Computed values

Crystal	Space group	Case	Functional	Remark	Calculated energy band gap [eV]	experiment
monoclinic ordered Si0.375Ge0.625	No. 8	-	GFN1-xTB (tight binding)	doubtful: the gap is so narrow that the bands may be crossed or inverted	0.09	-
cubic KBaHfNbO6	No. 216	-	DFT-HSE06	-	3.80	-
CdHgSSe	Pmm2	+3.6% biaxial strain in the (001) plane, other dimensions held	MS2	doubtful: the gap is so narrow that the bands may be crossed or inverted	0.12	-
rutile HfO2	-	-	GLLB-SC	-	7.01	HfO2 (phase not stated): band gap 6.0 eV (gate dielectric)
T1-phase NaNbO3	-	-	HSE06@PBE	-	3.62	NaNbO3 (orthorhombic perovskite, Pbcm): band gap 3.45 eV
orthorhombic ordered Hf0.5Ti0.5B	No. 26	-1% uniaxial deformation along [100]	DFT-PBEsol	-	0.00	-
tetragonal CsReS4	No. 141	-	DFT-HSE06	-	1.81	-
orthorhombic CaSO4	No. 31	-	HSE06@PBE	-	7.57	-
rhombohedral InNbO2	No. 166	-	DFT-PBEsol	-	0.00	-
orthorhombic Na3HfF8	No. 63	-4.5% (010) biaxial strain, out-of-plane dimension fixed	DFT-PBE	-	0.00	-
hexagonal ZnTe	No. 186	-	DFT-r2SCAN	-	1.89	ZnTe (P63mc): band gap 2.3 eV (nanostructure, micro-photoluminescence of single nanowires at room temperature)
monoclinic MnPS3	No. 12	-	rev-vdW-DF2	-	0.93	band gap 3.0 eV
tetragonal ordered Ca0.5Sr0.5TiO3	No. 123	at 6 gigapascals	DFT-PBE	-	1.89	-
trigonal TiYAl2O6	No. 164	-	DFT-r2SCAN	-	0.00	-
trigonal ordered Ge0.5Si0.5C	No. 156	P3m1 ordered phase, 25% dissimilar pairs	GFN1-xTB (tight binding)	-	2.46	-
orthorhombic AgAlTe2	No. 38	at 2 gigapascals	DFT (LDA)	-	0.00	AgAlTe2 (chalcopyrite, I-42d) at ambient pressure: band gap 2.2 eV
K2NiF4-type Sr2ZrO4	-	at 4 gigapascals	MS2	-	3.54	-
rhombohedral SnSb2S2Te2	No. 160	-2.4% (0001) biaxial strain	DFT-r2SCAN	doubtful: the gap is so narrow that the bands may be crossed or inverted	0.03	-
Al3BAs4	R3m	-	SCAN	-	0.69	-
Ge2SiN4	Cc	+1.2% shear strain between [100] and [010]	DFT-PBEsol	-	2.39	-
orthorhombic ordered Ga0.5Al0.5N	No. 31	-	DFT (LDA)	-	2.78	-
tetragonal perovskite BaTiO3	-	-2.4% (110) biaxial strain	GW (G0W0 from PBEsol)	-	3.40	unstrained BaTiO3 (P4mm): band gap 3.25 eV
antifluorite Rb2Se	No. 225	-	GW (G0W0 from PBE)	-	3.31	-
spinel Na2WO4	-	-	DFT-PBE	-	4.96	-
rhombohedral LaScBiAlO6	No. 146	-3.6% uniaxial deformation along [1-100]	DFT-PBE	-	2.47	-
rhombohedral ordered In0.5Al0.5Sb	No. 160	-	DFT-PBE	-	0.19	-
orthorhombic GeSi2O6	No. 21	at 12 gigapascals	DFT-PBE	-	4.60	-
Hf5SiN8	I-4	-	DFT-PBEsol	-	1.73	-
orthorhombic HfGeSi2O8	No. 47	-	mBJ	-	3.47	-
rhombohedral ordered MgSe0.4Te0.6	No. 160	-	mBJ	-	2.84	-
SnGeSi2O8	Pmmm	+3% biaxial strain in the (001) plane	PBE0@PBE	-	3.93	-
sphalerite-type CdTe	-	+1% [111] uniaxial strain, lateral dimensions fixed	r2SCAN+SOC	-	0.85	unstrained CdTe (β, F-43m): band gap 1.44 eV (300 K)